{"compound": "rhodium", "space_group": "#225", "method": "r²SCAN", "cohesive energy E_coh [eV per atom]": 5.42, "observed": "cohesive energy 133.1 kcal/mol (heat of atomization)"}
{"compound": "sylvanite (AuAgTe₄)", "method": "rVV10", "remark": "the same as without the splitting, since it is a metal in rVV10", "maximum Gamma-point phonon wavenumber with the LO-TO correction [cm^-1]": 155}
{"compound": "ThBa₃Se₇", "space_group": "#44", "method": "PBEsol", "average volume per atom [A^3/atom]": 31}
{"compound": "manganese tetraboride", "space_group": "#14", "method": "PBE+D3", "formation energy from the elements [eV per atom]": -0.3}
{"compound": "rock-salt SrS", "space_group": "Fm-3m", "method": "rev-vdW-DF2", "remark": "without LO-TO splitting", "highest phonon wavenumber at q = 0 (without LO–TO splitting) [cm^-1]": 186, "observed": "zone-centre TO phonon 194 cm⁻¹ (NaCl type)"}
{"compound": "zinc chromite", "space_group": "#227", "method": "BLYP", "electronic part of the relative permittivity (εel)": 5.93}
{"compound": "L12 Pt₃Tm", "method": "r²SCAN+D3", "formation energy from the elements [eV per atom]": -1.2, "observed": "formation enthalpy -364.4 kJ/mol (powder, direct synthesis calorimetry)"}
{"compound": "barium magnesium fluoride", "space_group": "#36", "method": "revPBE+D3", "remark": "of the electrons alone, at long wavelengths", "real part of the refractive index": 1.50, "birefringence": 0.0346, "observed": "refractive index 1.4678 (single crystal, at 532 nm, middle principal value, 298 K)"}
{"compound": "W₅B₂₁", "space_group": "#176", "method": "revPBE+D3", "unit-cell edge length a [angstrom]": 8.911, "c-axis lattice parameter [angstrom]": 6.290}
{"compound": "spinel iron orthogermanate", "method": "revTPSS", "average volume per atom [A^3/atom]": 11, "observed": "volume 10.63 Å³/atom (diffraction)"}
{"compound": "fluorite calcium fluoride", "method": "r²SCAN", "formation energy from the elements [eV per atom]": -4.3, "observed": "formation enthalpy -1215 kJ/mol (fluorite, 298 K)"}
{"compound": "Zr5Sn3", "space_group": "P63/mcm", "method": "r²SCAN, corrected for spin-orbit coupling", "formation energy from the elements [eV per atom]": -0.6, "observed": "formation enthalpy -570 kJ/mol"}
{"compound": "Mn₅Si₃O₁₂ garnet", "method": "LAK", "average volume per atom [A^3/atom]": 11, "observed": "volume 10.40 Å³/atom (diffraction)"}
{"compound": "pyrochlore Os₂KO₆", "method": "r²SCAN", "formation energy from the elements [eV per atom]": -1.3}
{"compound": "ferberite (FeWO4)", "space_group": "P2/c", "method": "RPBE", "average volume per atom [A^3/atom]": 12, "observed": "volume 11.13 Å³/atom (diffraction)"}
{"compound": "tetragonal Mn2B", "space_group": "I4/mcm", "method": "r²SCAN", "spin moment of boron [μB]": 0.00}
{"compound": "strontiofluorite (strontium fluoride)", "method": "r²SCAN0", "maximum Gamma-point phonon wavenumber with the LO-TO correction [cm^-1]": 397, "νLO(Γ) [cm^-1]": 397, "observed": "zone-centre LO phonon 375 cm⁻¹"}
{"compound": "orthorhombic calcium metagermanate perovskite", "method": "revPBE", "average volume per atom [A^3/atom]": 11, "observed": "volume 10.32 Å³/atom (diffraction)"}
{"compound": "NbS₂Cl₂", "space_group": "#12", "system": "geometry: r2SCAN-rVV10", "method": "G0W0@r²SCAN", "calculated VBM–CBM gap [eV]": 2.9, "observed": "band gap 1.89 eV (single crystal, 298 K, indirect, optical absorption)"}
{"compound": "Ni2In-type GaPtMn", "method": "PET-OMATPES (a learned potential that was trained on r²SCAN), at its own relaxed structure and not DFT's", "average volume per atom [A^3/atom]": 15, "observed": "volume 15.08 Å³/atom (diffraction)"}
{"compound": "CsCl-type ZnTm", "method": "vdW-DF-cx", "average volume per atom [A^3/atom]": 21, "observed": "volume 21.70 Å³/atom (diffraction)"}
{"compound": "Mo₃Zn₂O₈", "space_group": "#186", "system": "DFT+U geometry obtained with the r2SCAN functional", "method": "G0W0@r²SCAN", "calculated VBM–CBM gap [eV]": 2.9, "observed": "band gap 1.55 eV (single crystal, photoelectrochemical photocurrent spectrum)"}
{"compound": "inverse spinel cobalt ferrite", "space_group": "#74", "method": "RPBE", "average volume per atom [A^3/atom]": 11}
{"compound": "cohenite (iron carbide)", "method": "LAK", "average volume per atom [A^3/atom]": 10, "observed": "volume 9.68 Å³/atom (180 K, diffraction)"}
{"compound": "hexagonal perovskite Nb₄Ba₅O₁₅", "system": "geometry: r2SCAN", "method": "evGW0", "calculated minimum direct energy gap [eV]": 4.75, "observed": "smallest direct gap 3.9 eV (powder, diffuse reflectance)"}
{"compound": "beta-silver iodide", "system": "geometry: r2SCAN-rVV10", "method": "r²SCAN with spin-orbit coupling", "calculated minimum direct energy gap [eV]": 1.64, "observed": "band gap 2.8 eV (wurtzite, 300 K)"}
{"compound": "antifluorite Mg2Sn", "space_group": "Fm-3m", "method": "LAK", "polycrystalline shear modulus G [GPa]": 33.2, "polycrystalline elastic modulus E [GPa]": 79.2, "aggregate Poisson's ratio": 0.195, "elastic stiffness c11 [GPa]": 79.6, "elastic stiffness c12 [GPa]": 25.1, "elastic stiffness c13 [GPa]": 25.1, "observed": "shear modulus 34.2 GPa (single crystal, isotropic average of measured single-crystal elastic constants), C11 82.4 GPa, C12 20.8 GPa"}
{"compound": "CuNd₂BaO₅", "space_group": "#127", "method": "revPBE+D3", "remark": "of the electrons alone, at long wavelengths", "real part of the refractive index": 2.35, "birefringence": 0.107}
{"compound": "fluorite-type Ga₂Au", "method": "HSE06", "compression modulus [GPa]": 75}
{"compound": "GaVCo₂", "space_group": "#225", "method": "vdW-DF-cx", "net magnetization [μB per atom]": 0.5, "observed": "saturation moment per atom 0.487 μB (at 4.2 or 5 K)"}
{"compound": "α-ThC2", "space_group": "C2/c", "method": "r²SCAN+D4", "unit-cell edge length a [angstrom]": 6.713, "lattice constant b [angstrom]": 4.244, "c-axis lattice parameter [angstrom]": 6.728, "interaxial angle β [deg]": 103.58, "observed": "a = 6.691, b = 4.231, c = 6.744 Å (monoclinic C2/c, powder, on the paper's own axes)"}
{"compound": "lithium hydride", "space_group": "#225", "method": "r²SCANh", "average volume per atom [A^3/atom]": 8, "observed": "volume 8.45 Å³/atom (diffraction)"}